Computed values

TlBiSeI₂ (P2₁/m, No. 11) | r2SCAN+rVV10 | formation energy: -0.55 eV per atom
BiGaO₃ (Cm, No. 8) | optB86b-vdW | theoretical band gap: 2.11 eV
Tl₂Ni(PO₄)(OH) (P2₁, No. 4) | r2SCAN meta-GGA | formation energy: -1.51 eV per atom
LiBO2 (Pmc21) | DFT (PBE) | net magnetic moment: 0.00 μB per atom
Li₄Pt₃O₈ (R3̄m, No. 166) | G0W0 with spin-orbit coupling | theoretical band gap: 3.39 eV
FeTiO3 (P42/nmc) | r2SCAN+U | volume: 10.2 Å³ per atom [experimental value: FeTiO3 (R-3): volume 10.53 Å³/atom (diffraction)]
Gd₄CN₂Cl₂ (P3̄m1, No. 164) | r2SCAN+rVV10 | volume: 19.0 Å³ per atom
K₃FeO₄ (potassium ferrate(V)) (I4̄2m, No. 121) | DFT (PBE) | density: 2.53 g/cm³ | energy above competing phases: 17 meV/atom | cohesive energy: 3.92 eV/atom
NiIrTaTe₂ (Pnma, No. 62) | r2SCAN+rVV10 | volume: 20.6 Å³ per atom
Li₂Ta₂CN₂ (P6₃mc, No. 186), no spin | r2SCAN meta-GGA | density: 10.10 g/cm³ | cohesive energy: 6.14 eV/atom | states at Fermi level: 0.02 per eV per atom
LaOBr (lanthanum oxybromide) (P4/nmm, No. 129) | r2SCAN meta-GGA | density: 5.96 g/cm³ | energy above competing phases: -161 meV/atom [experimental value: density 6.11 g/cm³ (PbFCl type, X-ray density from lattice constants, X-ray diffraction)]
CsNaPtP₂ (Cmcm, No. 63) | HSE06 hybrid DFT | theoretical least direct gap: 1.15 eV
CsNiCrF₆ (Imma, No. 74) | r2SCAN+U (remark: the magnetic order is undecided) | largest atomic moment: 2.39 μB | magnetisation: 0.00 T | lead of parallel spins over the best other order: -5 meV per magnetic atom
CsPdVF6 (Imma) | r2SCAN+U | net magnetic moment: 0.00 μB per atom
Ca₂CoNbO₆ (P2₁/c, No. 14) | r2SCAN meta-GGA | formation energy: -2.76 eV per atom
Lu₅Si₆O₁₇I₅ (Fmmm, No. 69) | r2SCAN+rVV10 | theoretical band gap: 3.61 eV
Pb₂Ge₅O₁₂ (R3̄, No. 148) | r2SCAN+rVV10 | theoretical band gap: 0.72 eV
PrMg₅Bi₄ (P3̄m1, No. 164) | r2SCAN meta-GGA | density: 6.24 g/cm³ | energy above competing phases: 26 meV/atom | states at Fermi level: 0.25 per eV per atom
LiTaIrGa (F4̄3m, No. 216) | r2SCAN meta-GGA | density: 13.05 g/cm³ | energy above competing phases: -103 meV/atom | cohesive energy: 5.53 eV/atom
Co₂GeSiS₆ (P4₂cm, No. 101) | r2SCAN meta-GGA | density: 3.23 g/cm³ | cohesive energy: 4.10 eV/atom
VO (vanadium monoxide) (Pmmn, No. 59) | r2SCAN+rVV10 | largest atomic moment: 2.03 μB | magnetisation: 0.00 T | lead of parallel spins over the best other order: -476.9 meV per magnetic atom
ZnCo(PO₄)(OH) (P1̄, No. 2) | a test of r2SCAN+U's magnetic order (no splitting calculated) | mean altermagnetic splitting in HSE06: 0.000 eV
Rb₃Mn₂F₉ (C2, No. 5) | r2SCAN+U+rVV10 | volume: 15.0 Å³ per atom
Li₂Mg(CO₃)₂ (C2, No. 5) | PBE0 | theoretical least direct gap: 8.35 eV | density: 2.20 g/cm³ | energy above competing phases: 62 meV/atom
ZnIn₂Te₄ (zinc indium telluride) (R3m, No. 160) | r2SCAN+rVV10 | density: 5.93 g/cm³ | energy above competing phases: 74 meV/atom | cohesive energy: 2.83 eV/atom [experimental value: ZnIn2Te4 (defect chalcopyrite, I-4): density 5.83 g/cm³]
NbBO₄ (I4₁/amd, No. 141) | PET-MAD | rise of pressure for each kelvin at fixed volume and 300 K by a learned potential: 3.06 MPa/K
Si₃H₇O₂(OH) (P1, No. 1) | r2SCAN+D4 | net magnetic moment: 0.00 μB per atom
CdPoO3 (Cc) | r2SCAN+rVV10 | net magnetic moment: 0.00 μB per atom
NaCaBi (F4̄3m, No. 216) | HSE06 hybrid DFT | theoretical band gap: 1.52 eV
MnSiN₂ (manganese silicon nitride) (Pna2₁, No. 33) | DFT (PBE) | volume: 10.7 Å³ per atom [experimental value: volume 10.83 Å³/atom (diffraction)]
MnFeIrO₆ (P3̄1c, No. 163) | r2SCAN meta-GGA | formation energy: -1.34 eV per atom
α-lead(II) oxide (P4/nmm, No. 129) | DD-RSH-CAM with spin-orbit coupling | theoretical band gap: 1.99 eV [experimental value: band gap 1.9 eV (tetragonal alpha-PbO, optical measurement)]